First-principles data

When Si0.75Ge0.25 (diamond-type random alloy, Fd-3m) is measured, the highest zone-centre phonon is 502 cm⁻¹ (film, 300 K, Raman scattering). With r2SCAN meta-GGA, we obtain for GeSi3 (space group P3m1) (at 8 GPa) (remark: without LO-TO splitting) a highest-frequency Γ mode without LO–TO splitting of 541 cm-1.

Calculations on NbMo₂ (space group No. 63) with optB88-vdW yield a calculated energy gap of 0.0 eV.

Calculations on IrPt₂Fe (space group No. 47) with PET-OMat-S (machine-learned potential) (remark: not the ground state) yield a B0 of 209 GPa.

With DFT (PBEsol), we obtain for TaNb₂W₃ (space group No. 38) a B0 of 253 GPa.

Calculations on ZnPb2Br5Cl (space group Cm) with PBEsol+D3(BJ) (remark: doubtful: it includes the strain energy of another functional's geometry) yield an E_f of -1.1 eV/atom.

With AM05, we obtain for Sr₂Ca₂Pb₂P₂BiSb (space group No. 8) (remark: doubtful: it includes the strain energy of another functional's geometry) an E_f of -0.6 eV/atom.

With r²SCAN+D3(BJ), we obtain for LuSb₂O₄Cl (space group No. 123) (+2.4% isotropic strain within the (100) plane) a frequency of the lowest Γ-point optical mode (negative values denote imaginary frequencies) of 63.40 cm-1, a direction-averaged optical dielectric constant of 5.442 and a static refractive index n(0) averaged over directions of 2.333.

Calculations on yttrium oxyselenide (space group No. 164) (uniaxial strain ε = -2% along [112̄0]) with r2SCAN meta-GGA yield a mean transverse normal strain of 0.576 %.

With mBEEF, we obtain for MgCd₅S₄TeSe (space group No. 8) an E_f of -0.8 eV/atom.

With HSE06 hybrid DFT, we obtain for BaTiWO₆ (space group No. 149) a cell volume per atom of 15 Å³/atom.

With DFT-LDA, we obtain for Mo₃S₃Se₂Te (space group No. 8) a cell volume per atom of 19 Å³/atom.

In experiments on unstrained MoP (P-6m2), the highest zone-centre phonon is 409 cm⁻¹ (single crystal, Raman at room temperature). With DFT-LDA, we obtain for molybdenum monophosphide (space group No. 187) (-3% isotropic strain within the (112̄0) plane) (remark: without LO-TO splitting) a highest-frequency Γ mode without LO–TO splitting of 448 cm-1.

Calculations on HfW₃B₄ (space group No. 25) with r2SCAN meta-GGA yield an E_f of -0.5 eV/atom.

Calculations on gadolinium orthotantalate (space group No. 13) with r2SCAN meta-GGA yield an E_f of -3.5 eV/atom.

When AlAs (F-43m) at ambient pressure is measured, the thermal conductivity is 0.91 W/(cm K) and the thermal conductivity is 91 W/(m K) (300 K, handbook value). When AlAs (zincblende, F-43m) at ambient pressure is measured, the thermal conductivity is 91 W/(m K) (298 K). Calculations on wurtzite aluminium arsenide (space group No. 186) (pressurized to 2 GPa) with DFT (PBEsol) yield a frequency of the lowest Γ-point optical mode (negative values denote imaginary frequencies) of 63.58 cm-1, a directionally averaged lattice thermal conductivity κL at room temperature of 57.04 W/m-K, a lattice thermal conductivity perpendicular to the c axis at room temperature of 56.21 W/m-K, a c-axis component of the lattice thermal conductivity tensor at room temperature of 58.69 W/m-K and a lattice thermal conductivity (κxx + κyy + κzz)/3 at room temperature with one isotope per element of 57.04 W/m-K.

Calculations on chalcopyrite ZnGeSb₂ (space group No. 122) with DFT-LDA yield an elastic constant C44 of 39.10 GPa, a ν (Hill average) of 0.265, a longitudinal wave velocity of the polycrystalline aggregate of 4.083 km/s, a transverse wave speed cT in a polycrystalline solid of 2.310 km/s and a Debye temperature from elastic constants of 254.0 K.